Simulation summary

GGA-PBEsol gives cubic GaN (+0.8% uniaxial strain along [110]) an atomic volume of 11.4 Å³/atom. In experiments on unstrained GaN (P63mc), the volume is 11.52 Å³/atom (diffraction).
MACE-MPA-0 (machine-learned potential) gives Nb7Sn (I4/mmm) (remark: without LO-TO splitting) an ω$_{max}$(Γ) of 201 cm⁻¹.
GGA-PBEsol predicts that rocksalt NaCl (+2.25% biaxial strain in the (110) plane, other dimensions held) has an ε$_s$ of 6.8. When unstrained NaCl (rocksalt, Fm-3m) is measured, the static permittivity is 5.9 (at 1 kHz).
HSE predicts that Mg$_2$NF (No. 141) has a calculated energy gap of 3.64 eV.
r²SCAN gives PtNi$_3$S$_6$ (No. 148) (R-3 order with 12% unlike pairs) a D(E) averaged from about 0.4 eV below to about 0.4 eV above E$_F$ of 0.558 states/eV per atom and an energy relative to the R3 ordering of 9.908 meV atom⁻¹.
LDA gives CaSnCl$_6$ (No. 148) a calculated direct gap E$_g$,dir of 2.330 eV.
HSEsol gives HfMnAu6 (C2/m) an atomic volume of 17.1 Å³/atom.
HSE predicts that MoW6Al (R-3m) (remark: without LO-TO splitting) has an ω$_{max}$(Γ) of 322 cm⁻¹.